Simulation summary

Formula  Symmetry  Case  Functional  Remark  Result  observed
monoclinic AgInO8Te2  #12  -  mBEEF  -  theoretical smallest valence-to-conduction band gap at the same k-point 0.604 eV  -
rhombohedral GeS3Zn  #148  -  HSE06  -  theoretical smallest valence-to-conduction band gap at the same k-point 2.064 eV  -
CdZn2SSe2  Imm2  -  HSE06  -  theoretical smallest valence-to-conduction band gap at the same k-point 2.108 eV  -
trigonal Cd3Hg5S6Se2  #156  -  HSE06  -  theoretical smallest valence-to-conduction band gap at the same k-point 0.436 eV  -
trigonal Ca2CdO3  #164  -  QSGW  -  theoretical smallest valence-to-conduction band gap at the same k-point 5.394 eV  -
rhombohedral AlAsSZn  #160  on the lattice of ZnAlPS  HSE06  -  theoretical smallest valence-to-conduction band gap at the same k-point 2.463 eV  -
monoclinic AuI2In  #12  +1% uniaxial strain along [100], other dimensions held  B1WC  -  theoretical smallest valence-to-conduction band gap at the same k-point 1.906 eV  -
pyrophyllite dehydroxylate (Al2O11Si4)  -  -1.5% uniaxial strain along [010]  HSE06+D3(BJ)  -  theoretical smallest valence-to-conduction band gap at the same k-point 6.177 eV; E_strain 1.414 meV per atom; applied uniaxial stress (σ > 0 for tension) -2.345 GPa  -
TaO2H  R3m  -  DSH  -  theoretical smallest valence-to-conduction band gap at the same k-point 5.901 eV  -
monoclinic AlAsGaN  #9  on the lattice of GaAlNP  r2SCAN  -  theoretical smallest valence-to-conduction band gap at the same k-point 1.849 eV  -
YInW2O8  P-3m1  -  LDA  doubtful: the result may owe much to the strain of another method's geometry  theoretical smallest valence-to-conduction band gap at the same k-point 4.153 eV  -
tetragonal CsI5In4  #87  -  HISS+SOC  -  theoretical smallest valence-to-conduction band gap at the same k-point 2.537 eV  -
HgTl2PbBr4  C2/m  -  HSE06  -  theoretical smallest valence-to-conduction band gap at the same k-point 3.154 eV  -
rock-salt CdS  -  +1% uniaxial strain along [111]  HSE06  -  theoretical smallest valence-to-conduction band gap at the same k-point 2.520 eV  unstrained CdS (hexagonal, P63mc): band gap = 2.42 eV
rhombohedral AlIn2N5Y2  #166  -  LDA  -  theoretical smallest valence-to-conduction band gap at the same k-point 1.614 eV  -
tetragonal ordered ZnSe0.8Te0.2  #119  -1% biaxial strain in the (100) plane  HSEsol  -  theoretical smallest valence-to-conduction band gap at the same k-point 2.011 eV; E_strain 1.759 meV per atom; average in-plane stress (tensile positive) -1.216 GPa  -
trigonal Al2BGaP4  #156  +1.5% biaxial strain in the (0001) plane  WC  -  theoretical smallest valence-to-conduction band gap at the same k-point 0.634 eV  -
trigonal Al2AsIn4Sb5  #156  +2% biaxial strain in the (0001) plane, other dimensions held  HSE06  -  theoretical smallest valence-to-conduction band gap at the same k-point 0.217 eV; E_strain 9.349 meV per atom; average in-plane stress (tensile positive) 2.258 GPa  -
trigonal HgPb2S4Zn  #156  on the lattice of Cd2HgZnS4  HISS  -  theoretical smallest valence-to-conduction band gap at the same k-point 1.776 eV  -
Cd4SSeTe2  R3m  +0.5% biaxial strain in the (0001) plane  HSE06  -  theoretical smallest valence-to-conduction band gap at the same k-point 0.935 eV; E_strain 0.383 meV per atom; average in-plane stress (tensile positive) 0.394 GPa  -
rhombohedral O2RbSc  #166  -  DD-PBE0  -  theoretical smallest valence-to-conduction band gap at the same k-point 3.164 eV  -
Ba2ZrSnO6  Fm-3m  -  HSE06  -  theoretical smallest valence-to-conduction band gap at the same k-point 5.987 eV  BaZr0.5Sn0.5O3 (alloy, Pm-3m): band gap = 4.2 eV (UV-vis diffuse reflectance at room temperature)
monoclinic Hf2SSe5Zr  #8  -2% biaxial strain in the (001) plane  r2SCAN  -  theoretical smallest valence-to-conduction band gap at the same k-point 1.519 eV  -
tetragonal O4SiTi  #82  +2% biaxial strain in the (001) plane  HSE06  -  theoretical smallest valence-to-conduction band gap at the same k-point 5.929 eV  -